DFT results

With DFT-PBE, we obtain for double perovskite MgBa<sub>2</sub>TeO<sub>6</sub> a calculated direct band gap of 1.824 eV.
With SevenNet-l3i5 (machine-learned potential), we obtain for Zr3CN2 [C2/m] (+2% uniaxial strain along [100]) a cell volume per atom of 12.7 Å³/atom.
With GFN1-xTB (tight binding), we obtain for In3AlN4 [Pm] (+1.5% biaxial strain in the (100) plane) a cell volume per atom of 16.3 Å³/atom.
With DFT-PBE, we obtain for ordered Sc<sub>0.6</sub>In<sub>0.4</sub>N [R-3m, no. 166] (uniaxial strain ε = +2% along [0001]) a calculated band gap E<sub>g</sub> of 0.60 eV.
Calculations on GdMoO<sub>4</sub>F [P2<sub>1</sub>/c, no. 14] with PBE+U yield a unit-cell edge length a of 5.309 angstrom, a unit cell dimension b of 12.54 angstrom, a c of 6.813 angstrom and a conventional unit cell angle β of 113.0 degrees.
With DFT-PBEsol, we obtain for the Li-Ag-Al compound Li<sub>2</sub>AgAl [F-43m, no. 216] a unit-cell edge length a of 6.227 angstrom, a ρ<sub>calc</sub> of 4.091 g/cc and a mean nearest-neighbour distance of 2.696 angstrom. Experiment gives Li2AgAl (F-43m) a = 6.35 Å.
Calculations on a sheet of SnSSe (+6% biaxial strain in its plane) with r2SCAN+D3(BJ) yield a harmonic mean of the directional hole effective masses of 1.782 m₀, a strain energy of 70.96 meV/atom and a mean in-plane stress (σ<sub>xx</sub> + σ<sub>yy</sub>)/2 (negative in compression) of 4.194 N/m.
With HSE06@PBE, we obtain for ordered Ba<sub>0.5</sub>Sr<sub>0.5</sub>FCl [Imma, no. 74] a calculated band gap E<sub>g</sub> of 7.09 eV.
Calculations on silver antimony sulfide [R3m, no. 160] with rVV10 yield a calculated band gap E<sub>g</sub> of 1.15 eV. Experimentally, AgSbS2 (miargyrite, monoclinic, Cc) has a band gap of 1.72 eV (powder, diffuse reflectance spectroscopy).
With PBE0@PBE, we obtain for InGaAl2S6 [R3] a calculated band gap E<sub>g</sub> of 2.91 eV.
With PBE+rVV10L, we obtain for the Cu-Sn compound Cu<sub>3</sub>Sn [P6<sub>3</sub>/mmc, no. 194] a cell volume per atom of 14.4 Å³/atom. When Cu3Sn (Cmcm) is measured, the volume is 14.29 Å³/atom (293 K, diffraction).
With DFT-PBE, we obtain for InBSF<sub>4</sub> [F-43m, no. 216] a ρ<sub>calc</sub> of 4.111 g/cc, a mean nearest-neighbour distance of 1.863 angstrom, a unit-cell edge length a of 7.228 angstrom and an average distance from the S site to its 20 nearest neighbors of 3.036 angstrom.
Calculations on Bi2Te3 [R-3m] (-1.2% biaxial strain in the (0001) plane) with GFN1-xTB (tight binding) yield a lowest Γ-point phonon frequency excluding acoustic modes (imaginary reported as negative) of 45.44 1/cm.
With TPSS, we obtain for Sn<sub>3</sub>S<sub>2</sub>Se<sub>4</sub> [P-3m1, no. 164] (P-3m1 site ordering, fraction of unlike pairs = 33%) (remark: doubtful: it includes the strain energy of another functional's geometry) a formation energy of -0.41 eV/atom.
Calculations on the lithium molybdenum sulfide LiMo<sub>3</sub>S<sub>6</sub> [P-3m1, no. 164] with PBE+D3(BJ) yield a cell volume per atom of 15.9 Å³/atom.
Calculations on PtRu6CuAl8 [Pmmm] with WC yield an electronic density of states near the Fermi level (within about 0.4 eV) of 0.498 states/eV per atom.
With DFT-PBE, we obtain for the scandium bismuth aluminum oxide ScBiAl<sub>2</sub>O<sub>6</sub> [R3, no. 146] (+1.6% uniaxial deformation along [1-100], cell otherwise fixed) a calculated band gap E<sub>g</sub> of 2.98 eV.
With DFT-PBE, we obtain for the Mg-Tl-In compound Mg<sub>10</sub>TlIn [C2, no. 5] (under biaxial strain of -2.4% in the (001) plane) (remark: doubtful) a strain energy of 5.468 meV/atom.
Calculations on AgInO2 [Pmc21] (on the lattice of AgBiO2) with DFT-PBE yield an electronic density of states near the Fermi level (within about 0.2 eV) of 0.348 states/eV per atom.
Calculations on In<sub>2</sub>GaAs<sub>2</sub>Sb [P-3m1, no. 164] with DFT-PBE yield an electronic density of states near the Fermi level (within about 0.2 eV) of 0.502 states/eV per atom, a VRH shear modulus G of 18.76 GPa, a VRH-averaged elastic modulus E of 50.71 GPa, a c<sub>11</sub> of 79.94 GPa, a c<sub>12</sub> of 45.02 GPa and a c<sub>13</sub> of 46.17 GPa.
Calculations on the zirconium titanium platinum silicide Zr<sub>2</sub>TiPtSi<sub>4</sub> [Pm, no. 6] (under biaxial strain of -1% in the (001) plane) with PET-MAD-S 1.6 (machine-learned potential) yield a cell volume per atom of 16.7 Å³/atom.
Calculations on platinum disulfide [P-3m1, no. 164] with DFT (LDA) yield a lowest Γ-point phonon frequency excluding acoustic modes (imaginary reported as negative) of 299.4 1/cm.
Calculations on the tin lead germanide Sn<sub>2</sub>Pb<sub>3</sub>Ge<sub>5</sub> [I-4m2, no. 119] with RPBE yield an electronic density of states near the Fermi level (within about 0.2 eV) of 0.128 states/eV per atom.
Calculations on K<sub>2</sub>ScBO<sub>4</sub> [F-43m, no. 216] with DFT-PBEsol yield an electron effective mass of 0.46 m₀.